PBEsol predicts that Hf2ZrC3 (space group P-3m1, No. 164) (in the Hf2TiC3 lattice) has an intrinsic resistivity at 300 K of 10.4 μΩ-cm.
PBEsol predicts that silver subfluoride (Ag2F) (space group P-3m1, No. 164) has an intrinsic resistivity at 300 K of 14.0 μΩ-cm. Measurements on Ag2F (P-3m1) find a resistivity of 90.9 μΩ cm (in the basal plane, 295 K, conductivity, along metallic layers).
PBEsol predicts that Ni3SnIn2 (space group P-6m2) has an intrinsic resistivity at 300 K of 9.7 μΩ-cm.
PBEsol predicts that γ′-TaCo3 (+1% [001] uniaxial strain) has an intrinsic resistivity at 300 K of 11.7 μΩ-cm.
r2SCAN gives hcp Cd (+1.6% [0001] uniaxial strain) an intrinsic resistivity at 300 K of 18.7 μΩ-cm. In the lab, unstrained Cd (P63/mmc) shows a resistivity of 7.3 μΩ cm (293 K, electrical conductivity).
PBEsol gives HfZrCN (space group P3m1, No. 156) an intrinsic resistivity at 300 K of 26.4 μΩ-cm.
PBEsol predicts that CrB-type CaSi (space group Cmcm, No. 63) (external pressure of 6 GPa) has an intrinsic resistivity at 300 K of 28.1 μΩ-cm. As measured, CaSi (Cmcm) at ambient pressure has a resistivity of 282 μΩ cm (polycrystal, 273 K).
PBEsol predicts that ZrAu2 (space group I4/mmm, No. 139) has an intrinsic resistivity at 300 K of 58.1 μΩ-cm.
PBEsol gives H-phase Ti2CS (external pressure of 2.5 GPa) an intrinsic resistivity at 300 K of 14.0 μΩ-cm. As measured, Ti2CS (211 MAX phase, P63/mmc) at ambient pressure has a resistivity of 52 μΩ cm (300 K).
r2SCAN predicts that SbIn (space group Pm-3m, No. 221) (in the RhIn lattice) has an intrinsic resistivity at 300 K of 2.8 μΩ-cm.
PBEsol predicts that W7Mo (space group Pm-3, No. 200) has an intrinsic resistivity at 300 K of 14.4 μΩ-cm.
PBEsol predicts that D022 TiAl3 (space group I4/mmm, No. 139) has an intrinsic resistivity at 300 K of 10.0 μΩ-cm. Experimentally, TiAl3 (I4/mmm) has a resistivity of 20 μΩ cm (film, approximate value).